Computed values

PBE+D3 predicts that LiCuS (P63/mmc) has a hole eff. mass (directional harmonic avg.) of 0.299 mₑ.
PET-OMat-S (machine-learned potential) gives CoPt3Ni2 (P2/m) a mean atomic volume of 13.4 A^3/atom.
Experiment gives unstrained TaIr3 (Pm-3m) a volume of 14.67 Å³/atom (diffraction). r2SCAN gives L12 TaIr3 (Pm-3m) (+1.5% biaxial strain in the (001) plane) a mean atomic volume of 15.1 A^3/atom.
Experimentally, unstrained MoTe2 (P63/mmc) has a volume of 24.96 Å³/atom (diffraction). r²SCAN+D3(BJ) gives MoTe2 (P21/m) (-1% uniaxial strain along [010]) a mean atomic volume of 25.7 A^3/atom.
PBEsol predicts that MoN4W2Zr (No. 156) (uniaxial [11-20] strain of +3%, laterally clamped) has an electronic density of states near the Fermi level (within about 0.2 eV) of 0.388 states/eV per atom, an E_strain of 15.67 meV/atom and a stress along the uniaxial loading direction (positive for tension) of 15.74 GPa.
PBE+D3(BJ) predicts that Hg2IP (No. 160) (+1.2% [11-20] uniaxial strain) has an average lateral strain of -0.442 %.
Experiment gives NNbO (P21/c) a volume of 10.65 Å³/atom (diffraction). PBEsol gives NNbO (No. 12) a mean atomic volume of 13.4 A^3/atom.
In the lab, unstrained Fe0.5Ni0.5 (alloy, Fm-3m) shows a saturation moment per atom of 1.56 μB (single crystal, 300 K, disordered, volume magnetization). PBEsol gives L10 NiFe (P4/mmm) (-1.6% uniaxial strain along [001]) a net spin moment of 1.59 Bohr magnetons per atom.
PBEsol predicts that NiTi2S2Se2 (Cm) (-3% uniaxial strain along [100]) has a maximum first-shell bond length around sulfur of 2.489 Å and an average lateral strain of 0.840 %.
PBEsol gives Ni4O8SiTi (No. 216) (uniaxial [001] strain of +1.6%, laterally clamped) a highest spin magnetic moment among all atomic sites of 1.517 μB, an E_strain of 2.282 meV/atom and a stress along the uniaxial loading direction (positive for tension) of 4.687 GPa.
Stillinger-Weber (force field) gives Hg5S3Te2 (R3m) (remark: without LO-TO splitting) a top zone-centre optical mode of 335 cm^-1.
PBE predicts that PtNiSi2 (Pmn21) (+3% uniaxial strain along [010], other dimensions held) has an average nearest-neighbor distance ⟨dNN⟩ of 2.382 Å, a smallest first-neighbour distance of nickel of 2.380 Å and a maximum first-shell bond length around nickel of 2.897 Å.
PBEsol predicts that Co3Li2O8V (No. 166) has a mean atomic volume of 9.0 A^3/atom.
MACE-MPA-0 (machine-learned potential) gives ordered Ge0.5Sn0.5Se0.25Te0.75 (No. 123) a mean atomic volume of 28.7 A^3/atom.
HSE06@PBE gives HfSn2SiO8 (Cmmm) (+3% biaxial strain in the (001) plane, other dimensions held) a calculated direct gap Eg,dir of 3.513 eV.
PBE gives ordered In0.5Al0.5Te (No. 166) a density ρ of 5.646 g/cc, an average nearest-neighbor distance ⟨dNN⟩ of 2.982 Å, an a-axis length of 4.162 Å, a cell length c of 23.35 Å and an average In-site bond length (6 nearest neighbors) of 3.358 Å.
rigid-ion Morse (force field) predicts that Mg2SiO4 (P-3m1) (+1.5% biaxial strain in the (10-10) plane) has an E_strain of 3.425 meV/atom and an average in-plane normal stress (+ tensile, − compressive) of 3.357 GPa.
PBE+rVV10L predicts that ordered Ga0.5Al0.5BN2 (No. 25) (remark: doubtful) has a hole eff. mass (directional harmonic avg.) of 0.685 mₑ.
As measured, ZnS (P63mc) has a band gap of 3.85 eV (4H). PBEsol gives 4H-zinc sulfide (P63mc (form 1) before relaxation) a calculated VBM–CBM gap of 2.44 eV.
PET-MAD-S 1.6 (machine-learned potential) gives ordered Sc0.5Al0.5N (No. 33) (under 9 GPa) a relative enthalpy ΔH vs. the P4/mmm polymorph of 10.46 meV/atom.
LDA gives Sr2NbRuO6 (P4/mcc) a net spin moment of 0.04 Bohr magnetons per atom.
r2SCAN gives ordered Zr0.5Ti0.5O2 (No. 51) (+1.5% [010] uniaxial strain) a hole eff. mass (directional harmonic avg.) of 1.756 mₑ.
HSE06 predicts that ordered TlCl0.5I0.5 (No. 38) has a calculated direct gap Eg,dir of 2.349 eV.
vdW-DF-cx predicts that Ba2O6SnTi (No. 123) has a calculated VBM–CBM gap of 1.92 eV.